First-principles data

LaBr2Cl (Cmcm) by HSE06 -> volume 33.9 Å³/atom
Zn2Cd2SSeTe2 (Fmm2) by PBEsol+D3(BJ)+U -> volume 25.9 Å³/atom
SnPtS2Se2 (C2/m), +1.6% strain applied along the [001] axis by rVV10 -> volume 23.9 Å³/atom
CGe4Si (P3m1) by MACE-MPA-0 (machine-learned potential) -> volume 18.8 Å³/atom
Hf5Au (P4/mmm) by vdW-DF3-opt1 -> volume 20.6 Å³/atom
ZrS (P4/nmm) by rSCAN -> volume 17.9 Å³/atom; vs experiment: volume 19.88 Å³/atom (diffraction)
HgO2 (Pa-3), under an applied pressure of 15 GPa by HSE06 -> volume 12.3 Å³/atom; vs experiment: HgO2 (Pbca) at ambient pressure: volume 14.62 Å³/atom (diffraction)
CsKScBiTe4 (P2/m) by SCAN -> volume 36.7 Å³/atom